Task: estimate the HSE12 result for a neutral copper antisite on the germanium site (site 1 of 2) in orthorhombic CuBa2Ge3 (Fmmm) (24-site supercell).
Answer: DOS near EF (about ±0.4 eV) 0.317 states/eV per atom

Task: estimate the HSE06 result for a neutral vacancy on the niobium sublattice (14-fold site) in tetragonal Ru4VNb3 (P4/mmm) (32-site supercell).
Answer: DOS near EF (about ±0.4 eV) 0.534 states/eV per atom

Task: estimate the HSE06 result for a tantalum dopant on a niobium site in trigonal CrMo2NbC2 (P3m1) (sublattice concentration 1/4) (remark: doubtful: the average over energy may be far from the value at the Fermi level itself, and can even change the other way).
Answer: DOS near EF (about ±0.4 eV) 0.375 states/eV per atom

Q: What does vdW-DF-cx give for Sr2Ir3CuGe4 (C222)?
A: The DOS near EF (about ±0.4 eV) is 0.575 states/eV per atom.

Task: estimate the r2SCAN result for a neutral vacancy on the iridium sublattice in orthorhombic Ni2IrHf5 (Fmmm) (32-site supercell).
Answer: DOS near EF (about ±0.4 eV) 0.959 states/eV per atom

Task: estimate the r2SCAN result for Li substituting for Ag in Mg3Ag2Ga9 (Immm) (16.7% Li).
Answer: DOS near EF (about ±0.4 eV) 0.270 states/eV per atom

Task: estimate the mBEEF result for orthorhombic Ag5Pt5Sr2 (Pmmm).
Answer: DOS near EF (about ±0.4 eV) 0.362 states/eV per atom

Task: estimate the PBEsol result for a neutral vacancy on the tantalum sublattice (next to 1 Al and 13 Ta) in tetragonal AlTa8 (I4/mmm) (27-site supercell).
Answer: DOS near EF (about ±0.4 eV) 0.980 states/eV per atom

Task: estimate the LDA result for a neutral zinc antisite on the magnesium site (next to 1 Ir, 3 Mg and 12 Zn) in trigonal Zn8IrMg3 (P3m1) (36-site supercell).
Answer: DOS near EF (about ±0.4 eV) 0.264 states/eV per atom

Task: estimate the PBEsol result for triclinic GaMg (P-1).
Answer: DOS near EF (about ±0.4 eV) 0.321 states/eV per atom

Task: estimate the MS0 result for tetragonal Cu4O3 (I4_1/amd).
Answer: DOS near EF (about ±0.4 eV) 0.069 states/eV per atom, electron spin polarization in an energy window around EF -31.89 % and maximum local spin moment 0.664 Bohr magnetons
Experimentally, Cu4O3 (I41/amd) has an ordered moment of 0.46 μB (single crystal, for Cu, single-crystal neutron diffraction).

Task: estimate the HSE06 result for Ca2Pt4AgGa3 (P-4m2).
Answer: DOS near EF (about ±0.4 eV) 0.305 states/eV per atom

Task: estimate the PBEsol result for Si substituting for Ga in a sheet of Mn2Ga2Se5 (25% Si) (remark: not the ground state).
Answer: DOS near EF (about ±0.4 eV) 0.377 states/eV per atom, electron spin polarization in an energy window around EF -13.95 %, total magnetic moment per cell 17.82 Bohr magnetons and maximum local spin moment 4.071 Bohr magnetons

Task: estimate the LDA result for trigonal CoRu (P3m1).
Answer: DOS near EF (about ±0.4 eV) 1.221 states/eV per atom, electron spin polarization in an energy window around EF -4.47 % and maximum local spin moment 1.342 Bohr magnetons

Q: What does r2SCAN+D3(BJ)-ATM give for TaIr2Cu (I4/mmm)?
A: The DOS near EF (about ±0.4 eV) is 0.516 states/eV per atom.

Task: estimate the SOGGA result for orthorhombic Y2Sb (Pnma).
Answer: DOS near EF (about ±0.4 eV) 1.179 states/eV per atom

Q: What does WC give for a neutral vacancy on the titanium sublattice in tetragonal Al2Ti (I4_1/amd) (24-site supercell)?
A: The DOS near EF (about ±0.4 eV) is 0.468 states/eV per atom.

Task: estimate the LDA result for neutral carbon in an interstitial position in tetragonal Sn3Au6Pd7 (P4/mmm) (32-site supercell).
Answer: DOS near EF (about ±0.4 eV) 0.363 states/eV per atom

Task: estimate the r2SCAN+SOC result for A15 Nb3Pt (Pm-3n).
Answer: DOS near EF (about ±0.4 eV) 1.053 states/eV per atom

Task: estimate the HSE06 result for Ba2NiP (R3m).
Answer: DOS near EF (about ±0.4 eV) 0.471 states/eV per atom

Q: What does PBEsol give for Se substituting for Sb (site 2 of 2) in Sc4AsSb3 (Cmmm) (1 in 12)?
A: The DOS near EF (about ±0.4 eV) is 0.235 states/eV per atom.

Q: What does optB88-vdW give for a neutral vacancy on the magnesium sublattice (11-fold site) in tetragonal In2Mg4N (I4_1/amd) (28-site supercell)?
A: The DOS near EF (about ±0.4 eV) is 0.268 states/eV per atom.

Task: estimate the r2SCAN result for a selenium dopant on a nitrogen site (site 2 of 8) in monoclinic Mo4W3HfN8 (Pm) (sublattice concentration 1/16).
Answer: DOS near EF (about ±0.4 eV) 0.321 states/eV per atom

Q: What does TASK give for Cd substituting for Ag (next to 6 Ag, 3 Co and 3 Ni) in Co5Ni3Ag2 (P3m1) (25% Cd)?
A: The DOS near EF (about ±0.4 eV) is 0.784 states/eV per atom, the electron spin polarization in an energy window around EF is -68.68 %, the total magnetic moment per cell is 22.05 Bohr magnetons and the maximum local spin moment is 1.934 Bohr magnetons.